Calculated properties

Q: What does PBEsol give for Y2TiAl3 (R-3m)?
A: The net magnetic moment is 0.0 μB per atom.

Task: estimate the r2SCAN result for the (010) surface of Sc5Ge4 (Pnma).
Answer: surface energy 1.2 J/m²

Q: What does G0W0 from r2SCAN give for Sc3YO6 (P2_1/m, No. 11)?
A: The calculated least direct gap by G0W0, before the exciton is 4.90 eV.

Task: estimate the r2SCAN result for LuPrO3 perovskite.
Answer: density 8.37 g/cm³ and energy above competing phases -2 meV/atom

Task: estimate the AMSET without the carriers' screening of phonons (r2SCAN's bands fitted to HSE06's, with spin-orbit coupling) result for chalcopyrite AlCuTe2.
Answer: mobility of electrons at 600 K by AMSET 86 cm²/(V s), peak power factor with electrons at 600 K by AMSET 42.2 μW/(cm K²), Seebeck coefficient with 10¹⁹ electrons per cm³ at 600 K by AMSET -413 μV/K, peak figure of merit with electrons at 600 K for an assumed lattice 1.20, mobility of electrons at 600 K by AMSET along the second-best axis 84 cm²/(V s) and rate at which polar phonons scatter electrons in the pure crystal at 600 K 38.5 per ps

Task: estimate the r2SCAN result for Ca3SiN3 (R-3, No. 148).
Answer: calculated least direct gap 0.94 eV

Task: estimate the HSE06's form (at 50% exact exchange) with spin-orbit coupling result for Bi2Sb2Te3Se3 (R3m, No. 160) (plane: (1 0 1), donors: 5, acceptors: 5, bias: 0.3, share: 50).
Answer: calculated excess of its least direct gap over that gap 0.00 eV and density-of-states mass of the n side's electrons 0.29 mₑ

Q: What does HSE06+D3 give for zircon-type ScPO4 (I41/amd)?
A: The volume is 10 Å³ per atom.
In the lab, it shows a volume of 10.50 Å³/atom (diffraction).

Q: What does HSE06 give for SnSrI4 (C2/m, No. 12)?
A: The net magnetic moment is 0.0 μB per atom.

Q: What does an independent-particle absorption spectrum (r2SCAN, shifted to HSE06's gap) give for NpSc6O12 (R-3, No. 148)?
A: The calculated height of the onset of absorption above the band gap is 0.72 eV.

Task: estimate the isotropic Eliashberg theory in r2SCAN result for Rh (spin-orbit: if heavy).
Answer: superconducting temperature by isotropic Eliashberg theory in r2SCAN, with any correction for spin-orbit coupling 0.5 K

Q: What does r2SCAN+U give for Ni5Li3O10 (P1, No. 1)?
A: The free path beyond which half of the heat is carried at 300 K by the Boltzmann equation in r2SCAN+U is 27.0 nm, the share of the heat-carrying phonons' scattering that is by four-phonon collisions at 300 K by the Boltzmann equation in r2SCAN+U is 6.0 % and the rise in the lattice thermal conductivity in r2SCAN+U at 300 K with one isotope of each element is 1.2 %.

Task: estimate the PBEsol result for Sc4C2As (Cmcm, No. 63) (remark: the magnetic order is undecided).
Answer: largest atomic moment 0.13 μB, magnetisation 0.08 T and size of the spin polarisation at Fermi level 9 %

Task: estimate the r2SCAN+rVV10 result for the (001) surface plane of Th2Tl3NaTe6 (C2/m, No. 12).
Answer: surface energy 0.3 J/m²

Q: What does Boltzmann equation in r2SCAN give for stannite-type CdCu2SiTe4?
A: The share of the lattice thermal conductivity that is tunnelling between modes at 300 K by the Boltzmann equation in r2SCAN is 1.96 %, the ratio of the best direction's lattice thermal conductivity to the worst's at 300 K by the Boltzmann equation in r2SCAN is 1.28, the lattice thermal conductivity in its worst direction at 300 K by the Boltzmann equation in r2SCAN is 4.12 W/(m K), the mean width of the phonons, as a share of their frequency, at 300 K by the Boltzmann equation in r2SCAN is 1.50 % and the mean lattice thermal conductivity at 300 K by the Boltzmann equation in r2SCAN is 4.89 W/(m K).

Task: estimate the strained cells' stresses (r2SCAN+rVV10) result for LaF3 (P6_3/mmc, No. 194).
Answer: longitudinal modulus, as AMSET was given it 178 GPa